DFT results

CdSn5O6, sheet, -1.6% biaxial strain in its plane by PBEsol (remark: doubtful) -> ionization energy 4.8 eV
V2Zn3O8 (space group R-3m), biaxial ε∥ = +1%, (0001) plane by LDA -> computed band gap 2.8 eV; vs observed: unstrained V2Zn3O8 (Cmce): band gap = 2.96 eV (powder, UV-vis absorption edge with integrating sphere)
AlGaFe (space group I4mm) by PET-OMat-S (machine-learned potential) -> formation energy -0.2 eV per atom
W18O49 (space group P2/m), +1.5% biaxial strain in the (001) plane, other dimensions held by r2SCAN -> density of states within about 0.4 eV of the Fermi level 0.193 states/eV per atom, mean in-plane stress, positive in tension 8.138 GPa
Sc2PAlO6 (space group R3), on the lattice of Sc2VAlO6 by HSE06 -> computed smallest direct gap 4.118 eV
TiCo (space group Pm-3m), -2.4% uniaxial strain along [111] by PBEsol -> volume 13 Å³ per atom
mawsonite (SnFe2Cu6S8), (001)-plane biaxial strain: +3%, cell clamped out of plane by PET-OMat-S (machine-learned potential) (remark: not the ground state) -> energy relative to the unstrained cell 13.63 meV/atom, mean in-plane stress, positive in tension 3.701 GPa
Pt2CoCr (space group P4/mmm), biaxial ε∥ = +1.5%, (001) plane by MGGAC -> density of states within about 0.2 eV of the Fermi level 1.013 states/eV per atom, spin polarisation near the Fermi level -22.22 %, largest spin moment on one atom 3.061 μB
ZnGaSiN3 (space group Cc) by PBEsol -> hole mass (harmonic mean over directions) 0.899 m_e, median energy of the optical transitions 8.141 eV
Ca2N2Cl (space group C2/c) by HSE06 -> computed band gap 0.0 eV
V5S4 (space group I4/m), biaxial ε∥ = +2.4%, (100) plane by LDA -> density of states within about 0.2 eV of the Fermi level 0.692 states/eV per atom
C2H5F6N2Bi (space group P21/c) by rVV10 -> computed smallest direct gap 2.469 eV
TaSrO3 (space group I4/mcm), +1.5% [110] uniaxial strain, lateral dimensions fixed by PBEsol -> density of states within about 0.2 eV of the Fermi level 0.242 states/eV per atom, energy relative to the unstrained cell 2.954 meV/atom, uniaxial stress, positive in tension 5.062 GPa
In2Rh4HfSi (space group P4/mmm), biaxial ε∥ = -1%, (001) plane by HSEsol -> density of states within about 0.2 eV of the Fermi level 0.315 states/eV per atom, energy relative to the unstrained cell 2.826 meV/atom, mean in-plane stress, positive in tension -3.157 GPa
V2MgO4 (space group I41/amd), under 2.5 GPa by HSE06 (remark: doubtful: differences from other cells or methods may come from unequal k-meshes, smearings or other settings) -> largest spin moment on one atom 1.481 μB; vs observed: V2MgO4 (I41/amd) at ambient pressure: ordered moment = 0.7 μB (for V, neutron diffraction)
C5H8F4N2O (space group C2/c), biaxial ε∥ = +0.75%, (001) plane by r²SCAN+rVV10 -> volume 9 Å³ per atom; vs observed: unstrained C5H8F4N2O (C2/c): volume = 9.04 Å³/atom (93 K, diffraction)